First-principles data

tetragonal GeBi2S2Te2 (I-4m2, No. 119)
functional: DFT (PBEsol)
volume: 27.1 Å³ per atom

VSeTe, sheet, in-plane uniaxial ε = +3%, ⊥ shortest lattice translation
functional: DFT (PBE)
net magnetic moment: 0.31 μB per atom

tetragonal ZrO2 (P42/nmc, No. 137), -1.5% (001) biaxial strain
functional: DFT (PBEsol)
volume: 10.8 Å³ per atom
measured: unstrained ZrO2 (P42/nmc): volume = 11.13 Å³/atom (diffraction)

monoclinic Sr2ZrSnO6 (C2/m, No. 12)
functional: DFT (PBE)
mean distance from the Zr site to its 6 nearest neighbours: 2.094 Å

cubic Ba2YTaO6 (Fm-3m, No. 225), +2% uniaxial strain parallel to [110]
functional: DFT (PBEsol)
theoretical band gap: 3.24 eV
measured: unstrained Ba2YTaO6 (Fm-3m): band gap = 4.6 eV (powder, diffuse reflectance)

NaCl
functional: HSE06@PBE
theoretical smallest direct gap: 6.247 eV
measured: band gap = 8.6 eV (298 K)

beta-InSe
functional: HSE06 hybrid DFT
theoretical band gap: 1.01 eV
measured: band gap = 1.34 eV (as the energy of the lowest free exciton, at 17 K, by optical absorption, on a single crystal)

monoclinic Rb2MoO4, +0.75% uniaxial strain parallel to [100]
functional: DFT (PBE)
volume: 21.7 Å³ per atom
measured: unstrained Rb2MoO4 (C2/m): volume = 20.24 Å³/atom (diffraction)